DFT results

| formula | space group | method | remark | magnetic moment [μB/atom] | experimental value |
|---|---|---|---|---|---|
| TlBiCdTe3 | P63mc | r2SCAN+rVV10 | - | 0.00 | - |
| rhombohedral Bi$_{2}$MgS$_{4}$ | No. 166 | HSE06+D3 | - | 0.00 | - |
| cubic VRu$_{4}$Be$_{3}$ | No. 229 | LDA | - | 0.00 | - |
| monoclinic Mg$_{2}$Be$_{2}$TeSe$_{3}$ | No. 5 | HSE | - | 0.00 | - |
| rhombohedral barium hexachloroplatinate | No. 148 | r²SCAN | - | 0.00 | - |
| rhombohedral CsTaI$_{6}$ | No. 166 | r2SCAN+rVV10 | - | 0.00 | - |
| tetragonal dimanganese boride | No. 140 | r²SCAN | - | 0.02 | - |
| half-Heusler LiCaAs | No. 216 | HSE | - | 0.00 | - |
| WRu4Al3 | Im-3m | r²SCAN | - | 0.00 | - |
| RuP4 | P21/c | r2SCAN+rVV10 | - | 0.00 | - |
| tetragonal CaPt$_{8}$Be$_{4}$ | No. 139 | GGA-PBE | - | 0.00 | - |
| orthorhombic Rb$_{2}$PbAs$_{2}$ | No. 72 | HSE | - | 0.00 | - |
| Na2BO2(OH) | Pnma | r²SCAN | - | 0.00 | - |
| Ag2Nb4O11 | C2/m | r²SCAN | - | 0.00 | - |
| monoclinic LuFe$_{2}$O$_{4}$ | No. 8 | r2SCAN+U | - | 0.07 | LuFe2O4 (charge-ordered layered rhombohedral-derived, R-3m): saturation moment per atom 0.4143 μB (magnetisation) |
| LiHCO3·H2O | P-1 | r2SCAN+rVV10 | - | 0.00 | - |
| hexagonal LuFe$_{6}$Ge$_{6}$ | No. 191 | GGA-PBE | - | 0.00 | - |
| Gd4Mg3Ag9 | Pm-3m | GGA-PBE | - | 0.95 | - |
| triclinic Pt$_{3}$BrCl$_{5}$ | No. 1 | r2SCAN+rVV10 | - | 0.00 | - |
| orthorhombic barium titanate | No. 20 | r²SCAN | - | 0.00 | - |
| tetragonal Li$_{2}$SrCa$_{2}$ | No. 136 | GGA-PBE | - | 0.00 | - |
| tetragonal Cs$_{2}$CuMnS$_{4}$ | No. 82 | GGA-PBE | - | 0.25 | - |
| A-type lanthanum oxide | - | GGA-PBEsol | - | 0.00 | - |
| tetragonal Eu$_{4}$Ti$_{3}$O$_{10}$ | No. 139 | r²SCAN | the magnetic order is undecided | 1.64 | - |